First-principles data

[PET-MAD-S 1.6 (machine-learned potential)] LiZnN (P4/nmm, tetragonal): volume = 10.2 Å³/atom [measured: LiZnN (F-43m): volume = 9.67 Å³/atom (diffraction)]
[revTPSS] RhCo (R-3m, rhombohedral): magnetization M = 0.00 Bohr magnetons per atom
[PBE] Mg₂SiSe₆S, free-standing 2D crystal: E_form = -0.52 eV atom⁻¹
[PBEsol] TiAu₂ (I4/mmm, tetragonal), +1.6% equibiaxial strain in (001), other strain components zero: wavenumber of the lowest-lying optical phonon at the Brillouin zone centre (negative if imaginary) = 110.8 1/cm
[PBE] Sr₂HfSnO₆ (Fm-3m, cubic), at 2 GPa: volume = 13.9 Å³/atom
[LDA] Ge₂SiN₄ (Pm, monoclinic), +2% [010] uniaxial strain: calculated bandgap = 2.92 eV
[PBEsol] SnSi7 (Cm): E_form = 0.08 eV atom⁻¹
[BLYP] Cd₂SSe (Pmc2₁, orthorhombic), ordering with Pmc21 symmetry, 25% of pairs unlike: volume = 29.6 Å³/atom
[PBE] TiRu₂Al (P4/mmm, tetragonal), +2% [001] uniaxial strain: volume = 14.3 Å³/atom
[PBE] CdHg₄S₅ (I-4m2, tetragonal): volume = 26.8 Å³/atom
[PBE] Pd₂Si (I4/mmm, tetragonal): E_form = -0.60 eV atom⁻¹ [measured: Pd2Si (P-62m): formation enthalpy = -240.2 kJ/mol, or -0.8297 eV/atom]
[PBEsol] B2 NiMn (Pm-3m, cubic): bulk modulus B_0 = 177 GPa
[LDA] Ge₃Si₅C₄ (Pm, monoclinic), at 10 GPa: volume = 12.2 Å³/atom
[PBE] VReSe₂S₂, free-standing 2D crystal, ε_yy = +1%, other strain components zero, y in-plane and ⊥ shortest lattice vector (remark: doubtful): electron affinity (EA) = 4.35 eV
[MACE-MPA-0 (machine-learned potential)] V5B2Si (I4/mcm), +1% uniaxial strain along [110]: strain energy E_s = 1.167 meV atom⁻¹, stress along the uniaxial loading direction (positive for tension) = 3.301 GPa
[PBE+D3(BJ)] Bi₄AsTe₄Cl (C2/m, monoclinic), biaxially strained by -1% in the (100) plane: unit-cell edge length a = 19.93 Å, cell length b = 4.249 Å, lattice parameter c = 7.380 Å, crystallographic density D_x = 7.796 g/cm3, mean nearest-neighbor separation = 3.025 Å, shortest As–neighbor distance in the first coordination shell = 3.013 Å
[PBE] Pb₂ZrTiO₆ (I4mm, tetragonal), +1% [001] uniaxial strain: unit-cell edge length a = 5.688 Å, lattice parameter c = 8.747 Å, crystallographic density D_x = 7.621 g/cm3, mean nearest-neighbor separation = 2.049 Å, shortest Ti–neighbor distance in the first coordination shell = 1.798 Å, longest Ti bond length in the first coordination shell = 1.991 Å
[PBEsol] PdNiGe (P3m1, trigonal), biaxially strained by -0.8% in the (0001) plane (remark: doubtful: it relaxed to a cell whose proportions differ from the given one's by over 8%): density of states within about 0.2 eV of the Fermi energy = 0.544 states/eV per atom, strain energy E_s = 0.072 meV atom⁻¹, average of the two in-plane principal stresses (tension taken as positive) = -0.351 GPa
[r²SCAN] SnSe, sheet (remark: doubtful: it relaxed to a cell whose proportions differ from the given one's by over 8%): electron affinity (EA) = 3.25 eV
[PBE] PbCaZrNbO6 (F-43m): volume = 13.8 Å³/atom
[PBE] MgZnO₂ (P3m1, trigonal) (remark: without LO-TO splitting): ω_max(Γ) = 516 1/cm
[r²SCAN] InGaN₂ (P-4m2, tetragonal), biaxially strained by -2% in the (001) plane: calculated lowest direct bandgap = 0.649 eV [measured: In0.5Ga0.5N (alloy, wurtzite, P63mc): band gap = 1.75 eV (film, 295 K, optical absorption)]
[LDA+U] O2-LiCoO₂: calculated lowest direct bandgap = 2.562 eV
[PBE+D3(BJ)] Al₆TeSe₂S₃ (Cm, monoclinic): E_form = -0.70 eV atom⁻¹
[PBEsol] NbTiSi4 (F222), at 2.5 GPa: density of states within about 0.2 eV of the Fermi energy = 0.258 states/eV per atom
[PET-OMAD-S (machine-learned potential)] GeSi₃C₃Sn (Cm, monoclinic): Debye characteristic temperature from elastic data = 603.5 K
[PBEsol] Ti₂SiGe (Pmmm, orthorhombic), -1.5% equibiaxial strain in (001), other strain components zero: mean nearest-neighbor separation = 2.577 Å, shortest Si–neighbor distance in the first coordination shell = 2.577 Å, longest Si bond length in the first coordination shell = 2.861 Å
[PET-MAD-S 1.6 (machine-learned potential)] Ti₈Si₅Ge₃ (P2/m, monoclinic), +4.5% equibiaxial strain in (001), other strain components zero: strain energy E_s = 44.58 meV atom⁻¹, average of the two in-plane principal stresses (tension taken as positive) = 9.359 GPa
[PBE] wurtzite CdSe: bulk modulus B_0 = 45 GPa [measured: bulk modulus = 53 GPa (wurtzite)]
[PBEsol] Ga₂NP (R3m, rhombohedral): density of states within about 0.2 eV of the Fermi energy = 0.080 states/eV per atom
[r²SCAN] γ-HMnO₂ (P2₁/c, monoclinic), at 8 GPa: electron effective mass = 1.48 m₀
[r²SCAN] SbO2 (I41/amd): crystallographic density D_x = 5.557 g/cm3, mean nearest-neighbor separation = 2.128 Å, unit-cell edge length a = 4.104 Å, lattice parameter c = 10.91 Å, shortest Sb nearest-neighbor distance = 2.128 Å [measured: SbO2 (phase not stated): density = 6.64 g/cm³ (artificial, from specific gravity)]